Simulation summary

Within DFT-r2SCAN, MgCaSi (P63/mmc, hexagonal) is found to have a V/N of 22.8 Å³/atom. As measured, MgCaSi (Pnma) has a volume of 22.93 Å³/atom (296 K, diffraction).
Within DFT-r2SCAN, the (111) surface of OsTcHf2 (Fm-3m, cubic) is found to have a WF of 3.68 eV.
Within DFT-r2SCAN, Sr2BaSiO5 (I4/mcm, tetragonal) is found to have a total magnetic moment per atom of 0.00 Bohr magnetons per atom.
PdSmSb2 (P4/nmm, tetragonal) was studied in DFT-r2SCAN, where its crystallographic density D_x equals 8.54 g/cc, its energy above the lowest-energy combination of other phases equals 40 meV/atom and its DOS at E_F equals 0.60 per eV per atom.
Pt3Ca (Pm-3m, cubic) was studied in DFT-r2SCAN, where its heat of formation equals -0.63 eV atom⁻¹.
Within DFT-HSE06, TlCsF2 (P21/c, monoclinic) is found to have a theoretical band gap of 4.80 eV.
the SiHBr(CN)2 model was studied in PBE-D3, where its molar lattice energy equals 80.2 kJ mol⁻¹ and its molar volume V_m equals 76.5 cm³/mol.
Within DFT-r2SCAN, InScO3 (R-3, rhombohedral) is found to have a crystallographic density D_x of 5.65 g/cc and an E_coh of 5.81 eV atom⁻¹.
PbGeS2 (P21, monoclinic) was studied in r2SCAN+rVV10, where its heat of formation equals -0.48 eV atom⁻¹.
Within r2SCAN+rVV10, KAgPtCl6 (R3) is found to have a crystallographic density D_x of 4.04 g/cc, an energy above the lowest-energy combination of other phases of 82 meV/atom and an E_coh of 3.05 eV atom⁻¹.
Within DFT-HSE06, RbCsH2 (P4/mmm, tetragonal) is found to have a theoretical direct band gap of 3.86 eV.
Within DFT-r2SCAN, Li3CsO2 (C2/m, monoclinic) is found to have a total magnetic moment per atom of 0.00 Bohr magnetons per atom.
In in Si(001) (Δμ_I = −0.76 eV) was studied in DFT-r2SCAN, where its surface energy γ equals 1.13 J/m², its mean surface stress equals -0.545 N/m, its separation from the nearest phase boundary equals 0.23 eV and its E_seg equals -1.62 eV.
NaKO (P4/nmm, tetragonal) was studied in HSE06+D3, where its theoretical direct band gap equals 4.43 eV, its crystallographic density D_x equals 2.86 g/cc and its energy above the lowest-energy combination of other phases equals -19 meV/atom.
GdScO3 (Pnma) was studied in DFT-r2SCAN, where its site magnetic moment (max.) equals 6.85 μB, its magnetization equals 0.00 T and its energy gain of the FM state over the most stable alternative spin configuration equals -2 meV per magnetic atom.
Within DFT-r2SCAN, Sr2CuNiN2 (P21/m) is found to have a theoretical band gap of 0.29 eV.
The (0001) surface of AlBaSi (P63/mmc, hexagonal) was studied in DFT-PBE, where its γ_surf equals 0.76 J/m².
(Na, Be)-codoped ZnSe (10^17.7 and 10^16 cm⁻³, respectively) grown at 1000 °C and an anion share of 0.9 was studied in r2SCAN, where its base-10 logarithm of the hole concentration per cm³ equals 17.93, its E_A − E_V equals 0.0820 eV and its thermodynamic supersaturation equals -0.449 eV.
Within DFT-r2SCAN, La2TeF4 (R-3m, rhombohedral) is found to have a total magnetic moment per atom of 0.00 Bohr magnetons per atom.
Within DFT-PBE, the (10-11) surface of Ru3LaSi2 (P6/mmm, hexagonal) is found to have a γ_surf of 1.80 J/m².
Within DFT-PBE, Rh5Ce4Ba (Cmcm, orthorhombic) is found to have a heat of formation of -0.63 eV atom⁻¹.
Within r2SCAN+rVV10, K2Ag2ZrTe4 (C222) is found to have a V/N of 33.1 Å³/atom.
Within r2SCAN+U, Ga2Ni4Sr6O17 (C2221, orthorhombic) (spin-restricted) is found to have a V/N of 12.1 Å³/atom.
RhCa (Pm-3m, cubic) was studied in r2SCAN+rVV10, where its V/N equals 19.2 Å³/atom.